ScAlN2 in P4/mmm (-0.5% uniaxial strain along [110]) was studied in DFT-PBEsol, where its hole effective mass m$_{h}$* harmonically averaged over directions equals 0.267 mₑ, its arithmetic mean of the Voigt and Reuss shear moduli equals 179.6 GPa, its E$_{Hill}$ equals 427.2 GPa, its strain energy equals 0.311 meV atom⁻¹ and its σ (uniaxial, tension positive) equals -1.883 GPa.

Within PBEsol+D3(BJ), rock-salt LiF ((111) biaxial strain, ε = -0.5%) is found to have an average volume per atom of 8.0 A^3/atom. In experiments on unstrained LiF (Fm-3m), the volume is 8.17 Å³/atom (diffraction).

2H-SnS2 in P-3m1 (+1% biaxial strain in the (0001) plane) was studied in r2SCAN+D3(BJ), where its hole effective mass m$_{h}$* harmonically averaged over directions equals 0.583 mₑ, its strain energy equals 2.294 meV atom⁻¹ and its average of the two in-plane principal stresses (tension taken as positive) equals 1.586 GPa.

BeZnS$_{2}$ in R3m (uniaxial ε_[0001] = +1.5%, ε$_{⊥}$ = 0) was studied in DFT-PBEsol, where its mean nearest-neighbour distance equals 2.165 Å, its shortest Be nearest-neighbour distance equals 2.099 Å and its longest Be–neighbour distance in the first coordination sphere equals 2.184 Å.

Within PBEsol+D3, Zn3STe2 in I-4m2 is found to have an electron effective mass of 0.12 mₑ.

Within r2SCAN+D3(BJ), brucite MgH2O2 in P-3m1 is found to have an average volume per atom of 7.7 A^3/atom. In experiments on it, the volume is 8.15 Å³/atom (diffraction).

Within DFT-PBEsol, NaInS2 in R-3m is found to have an elastic tensor component C$_{44}$ of 27.23 GPa, a VRH Poisson's ratio of 0.249, a polycrystalline longitudinal sound velocity of 4.787 km s⁻¹, a polycrystalline transverse sound velocity of 2.766 km s⁻¹ and a Θ$_{D}$ (elastic) of 332.8 K.

Within DFT-PBEsol, galena (PbS) in Fm-3m (2 GPa) is found to have a length of lattice vector a of 5.837 Å, a ρ$_{calc}$ of 7.989 g/cm^3, a mean nearest-neighbour distance of 2.919 Å, a shortest S nearest-neighbour distance of 2.919 Å, a longest S–neighbour distance in the first coordination sphere of 2.919 Å and a (V − V$_{0}$)/V$_{0}$ of -3.040 %. Measurements on PbS (Fm-3m) at ambient pressure find a = 5.94 Å (300 K). Measurements on PbS (cubic, Fm-3m) at ambient pressure find a density of 7.5 g/cm³.

CaI$_{2}$ in Pnnm was studied in PBE0@PBE, where its theoretical energy band gap equals 5.43 eV. Experiment gives CaI2 (P-3m1) a band gap of 6.0 eV.

LaNi$_{2}$Si$_{2}$ in I4/mmm was studied in DFT-PBEsol, where its elastic tensor component C$_{33}$ equals 182.0 GPa, its elastic tensor component C$_{44}$ equals 73.77 GPa, its VRH Poisson's ratio equals 0.293, its polycrystalline longitudinal sound velocity equals 5.760 km s⁻¹, its polycrystalline transverse sound velocity equals 3.117 km s⁻¹ and its Θ$_{D}$ (elastic) equals 412.1 K.

rock-salt HfC in Fm-3m was studied in RPBE, where its density of electronic states g(E) within roughly 0.4 eV on either side of the Fermi level equals 0.147 states/eV per atom, its isotropically averaged Drude plasma energy equals 3.561 eV and its directionally averaged resistivity–mean free path product equals 27.23 10⁻¹⁶ Ω m².

Within DFT-PBEsol, BaMg2Sb2 in P-3m1 (+1.6% biaxial strain in the (0001) plane, other dimensions held) is found to have a mean nearest-neighbour distance of 3.030 Å, a shortest Sb nearest-neighbour distance of 2.908 Å and a longest Sb–neighbour distance in the first coordination sphere of 2.929 Å.